{"compound": "MnGe₂", "space_group": "Fmmm", "method": "PBEsol", "remark": "not the ground state", "volume [Å³/atom]": 14.1}
{"compound": "rock salt technetium mononitride", "method": "PET-MAD-S 1.6 (machine-learned potential)", "energy relative to the NiAs type structure [meV/atom]": 433.9}
{"compound": "W₂S₃Te", "space_group": "Imm2", "system": "+0.8% biaxial strain in the (010) plane", "method": "MACE-MPA-0+D3(BJ) (machine-learned potential)", "volume [Å³/atom]": 19.8}
{"compound": "Pb₂ScNbO₆ (PSN)", "space_group": "Amm2", "method": "PBEsol", "hole mass (harmonic mean over directions) [m_e]": 0.570}
{"compound": "Sn₇C₃Ge₄", "space_group": "R3m", "method": "PET-MAD-S 1.6 (machine-learned potential)", "energy of formation [eV/atom]": 0.55}
{"compound": "ScNi₆AsP₃", "space_group": "P6̄m2", "system": "-2.4% uniaxial strain along [0001]", "method": "WC", "density of states within about 0.4 eV of the Fermi level [states/eV per atom]": 0.543, "energy relative to the unstrained cell [meV/atom]": 3.748, "uniaxial stress, positive in tension [GPa]": -3.845}
{"compound": "CuPt-ordered InGaAs₂", "system": "+1.2% biaxial strain in the (0001) plane", "method": "LDA", "volume [Å³/atom]": 25.4}
{"compound": "Ti₂TaW₃", "space_group": "P3m1", "system": "+0.8% biaxial strain in the (0001) plane", "method": "PET-OMat-S (machine-learned potential)", "energy relative to the unstrained cell [meV/atom]": 1.609, "mean in-plane stress, positive in tension [GPa]": 1.895}
{"compound": "cubic zirconium(IV) oxide", "space_group": "Fm3̄m", "method": "r²SCAN", "hole mass (harmonic mean over directions) [m_e]": 0.706}
{"compound": "wurtzite SiGe", "space_group": "P6₃mc", "method": "PET-MAD-S 1.6 (machine-learned potential)", "remark": "without LO-TO splitting", "top optical phonon [cm-1]": 413, "observed": "Si0.5Ge0.5 (diamond-type random alloy, Fd-3m): highest zone-centre phonon = 490 cm⁻¹ (film, 300 K, Raman scattering)"}
{"compound": "Pb₃SnTi₂O₉", "space_group": "Cm", "system": "-0.5% uniaxial strain along [010]", "method": "LDA", "remark": "doubtful: the cell may not be fully relaxed", "mean transverse strain [%]": 0.140}
{"compound": "MgCuO2", "space_group": "P-6m2", "method": "PBE", "lowest optical phonon at the zone centre (negative if imaginary) [cm⁻¹]": 201.1}
{"compound": "Ba₃ZrHf₂O₉", "space_group": "P4/mmm", "method": "HSE06", "calculated smallest direct gap [eV]": 5.085}
{"compound": "ZrSeTe", "system": "ultrathin sheet", "method": "PBEsol", "density of states within about 0.2 eV of the Fermi level [states/eV per atom]": 0.276}
{"compound": "Co₃Pd", "space_group": "Pmm2", "method": "PET-OMat-S (machine-learned potential)", "volume [Å³/atom]": 12.1}
{"compound": "ScYGaN₃", "space_group": "P3m1", "method": "PBEsol", "volume [Å³/atom]": 11.6}